Computed values

At the PET-OMat-S (machine-learned potential) level, NbSiC2 [No. 186] shows a min. optical phonon freq. at Γ (imag. as negative) of 65.15 cm⁻¹.
As measured, NaCl (NaCl structure, Fm-3m) at ambient pressure has a bulk modulus of 24 GPa (298 K, adiabatic). At the GGA-PBEsol level, rock-salt NaCl [Fm-3m] (at 4 GPa) shows an incompressibility of 44 GPa.
According to r²SCAN, TiAl [Pnma] has an average DOS within approximately ±0.2 eV of the Fermi level of 0.569 states/eV per atom.
According to GGA-PBEsol, K2S [No. 225] (at p = 4 GPa) has a G_H of 9.46 GPa, a VRH Young's modulus of 26.15 GPa, an elastic stiffness coefficient c11 of 51.39 GPa, an elastic stiffness coefficient c12 of 29.94 GPa and an elastic stiffness coefficient c44 of 8.70 GPa.
According to r²SCAN, Ba2PCl [No. 166] has an E_f of -1.96 eV per atom.
According to GGA-PBEsol, A15 V3Co (cell parameters taken from V3Rh) (remark: without LO-TO splitting) has a highest-frequency Γ mode without LO–TO splitting of 339 cm⁻¹.
At the LDA level, ZrS [P4/nmm] shows an E_f of -1.79 eV per atom.
According to GGA-PBEsol, RbInTe2 [I4/mcm] has a Debye temperature from elastic constants of 142.2 K.
When unstrained PbS (Fm-3m) is measured, the highest zone-centre phonon is 65.04 cm⁻¹ (300 K, zone-centre TO phonon). At the GGA-PBEsol level, B1 PbS (biaxial ε_∥ = +3%, (001) plane) (remark: without LO-TO splitting) shows a highest-frequency Γ mode without LO–TO splitting of 76 cm⁻¹.
Measurements on unstrained TiB2 (P6/mmm) find a bulk modulus of 237 GPa. According to GGA-PBEsol, TiB2 [P6/mmm] (on the lattice of MgB2) has an incompressibility of 158 GPa.
At the WC level, B1 SrTe (biaxial ε_∥ = +1.6%, (001) plane) (remark: doubtful) shows a conduction-band effective mass of 0.35 m₀.
According to WC, ZrWAlC [P63mc] has an average DOS within approximately ±0.2 eV of the Fermi level of 0.455 states/eV per atom.
Experimentally, unstrained HgF2 (Fm-3m) has a volume of 14.17 Å³/atom (diffraction). At the PBE+D3(BJ) level, HgF2 [No. 225] (-1.6% [111] uniaxial strain) shows a mean atomic volume of 14.6 Å³/atom.
According to GGA-PBEsol, CdAs2 [I4122] (-0.8% biaxial strain in the (001) plane) has a mean atomic volume of 24.4 Å³/atom.
According to GGA-PBEsol, luzonite-type InGa3P4 has an incompressibility of 79 GPa.
Measurements on unstrained LiZnP (F-43m) find a highest zone-centre phonon of 363 cm⁻¹ (Raman scattering). At the GGA-PBEsol level, LiZnP [No. 216] (-1.5% [111] uniaxial strain) (remark: without LO-TO splitting) shows a highest-frequency Γ mode without LO–TO splitting of 396 cm⁻¹.
At the GGA-PBEsol level, IrCuAl2 [No. 123] shows an average DOS within approximately ±0.2 eV of the Fermi level of 0.266 states/eV per atom, a ⟨v_F⟩ of 7.206 10⁵ m/s, a G_H of 82.38 GPa, a VRH Young's modulus of 214.6 GPa, an elastic stiffness coefficient c11 of 266.9 GPa and an elastic stiffness coefficient c12 of 134.4 GPa.
At the GGA-PBEsol level, NiAgRu2 [No. 139] shows an incompressibility of 243 GPa.
At the WC level, MAX-phase Ti2AlN (at p = 5 GPa) shows an average DOS within approximately ±0.2 eV of the Fermi level of 0.449 states/eV per atom.
At the GGA-PBE level, AuGa2 [Fm-3m] (at 2.5 GPa) shows an average DOS within approximately ±0.2 eV of the Fermi level of 0.294 states/eV per atom and a ⟨v_F⟩ of 11.29 10⁵ m/s.
According to GGA-PBEsol, RuCu2Al [No. 164] (remark: doubtful) has a ⟨v_F⟩ of 3.126 10⁵ m/s.
At the MACE-MPA-0 (machine-learned potential) level, CaPt5 [P6/mmm] shows an E_f of -0.53 eV per atom.
Experiment gives unstrained TaB2 (P6/mmm) a resistivity of 33 μΩ cm (298 K). According to GGA-PBEsol, hexagonal TaB2 (under +1.8% shear between [1-100] and [0001]) has an electrical resistivity at 300 K of 9.7 μΩ-cm.
Experiment gives unstrained YS (Fm-3m) a density of 4.83 g/cm³. At the GGA-PBEsol level, B1 YS (+1% [110] uniaxial strain) shows a density of 4.925 g cm⁻³, a mean nearest-neighbour distance of 2.729 Å, a shortest center-to-vertex distance in the S coordination polyhedron of 2.729 Å, a maximum first-shell bond length around sulfur of 2.734 Å and a mean strain normal to the load axis of -0.384 %.
Measurements on CsCl (Pm-3m) find a highest zone-centre phonon of 101 cm⁻¹ (film, far-infrared transmission). According to LDA, B2 CsCl (remark: without LO-TO splitting) has a highest-frequency Γ mode without LO–TO splitting of 112 cm⁻¹.
According to PBE+D3(BJ), MgZn2O3 [No. 119] has a mean atomic volume of 12.1 Å³/atom.
At the r²SCAN level, ScGaAlN3 [No. 156] shows a mean atomic volume of 9.7 Å³/atom.
When unstrained B (R-3m) is measured, the volume is 7.32 Å³/atom (diffraction). At the PET-OMat-S (machine-learned potential) level, alpha-B (biaxial ε_∥ = -2%, (0001) plane) shows a mean atomic volume of 7.0 Å³/atom.
According to GGA-PBEsol, K2NiF4-type Ba2SnO4 (-0.8% [001] uniaxial strain) has a conduction-band effective mass of 0.39 m₀.
According to GGA-PBE, CdZnTe2 [No. 160] has a mean atomic volume of 32.6 Å³/atom.
According to PET-OMAD-S (machine-learned potential), cubic AlP (biaxial ε_∥ = +1.5%, (001) plane) has a mean atomic volume of 20.7 Å³/atom.
According to PBE0, RuSe2 [Pnnm] (on the lattice of FeSe2) has a calculated lowest direct band-gap energy E_dir of 2.964 eV.